formula & space group & method & result & measured \\
\hline
ScSrGe & I4/mmm & DFT-PBE & volume 27.6 Å³ per atom & - \\
tetragonal calcium titanate perovskite & - & DFT-HSE06 & computed least direct gap 3.86 eV & CaTiO3 (orthorhombic perovskite, Pnma): smallest direct gap = 3.5 eV (Gamma-Gamma, approximate) \\
(110)-oriented Th₂Ge surface & I4/mcm & DFT-PBE & surface energy 1.36 J/m² & - \\
AuCu I & - & DFT-r2SCAN & energy of formation -0.06 eV per atom & formation enthalpy = -18 kJ/mol, or -0.0932 eV per atom (at 320 K, by liquid tin solution calorimetry) \\